Compound; Symmetry; Case; expt.; Method; Remark; Cell volume per atom [A^3/atom]
Mn2AuZn; P4/mmm; -1.5% uniaxial strain along [001]; -; DFT (PBE); -; 15
NbAlPb₂O₆; P4/mmm, no. 123; (001) plane strained biaxially by +0.5%; -; DFT (LDA); -; 12
Al4HfZrC5; R3m; +0.75% biaxial strain in the (0001) plane; -; PET-OMat-S (machine-learned potential); -; 12
orthorhombic NiSi; Pnma, no. 62; -0.5% [010] uniaxial strain; unstrained NiSi (Pnma): volume 12.10 Å³/atom (diffraction); GFN1-xTB (tight binding); doubtful: it relaxed to a cell whose proportions differ from the given one's by over 8%; 14
Si₃Ge₂Sn; P3m1, no. 156; -; -; PET-MAD-S 1.6 (machine-learned potential); -; 23
wurtzite SiGe; P63mc; -; -; GFN1-xTB (tight binding); -; 23
MoSSe; Cm; at 1.5 GPa; -; PET-OMAD-S+D3(BJ) (machine-learned potential); -; 17
Ge₆SiC₅; Cm, no. 8; -; -; DFT (r2SCAN); -; 13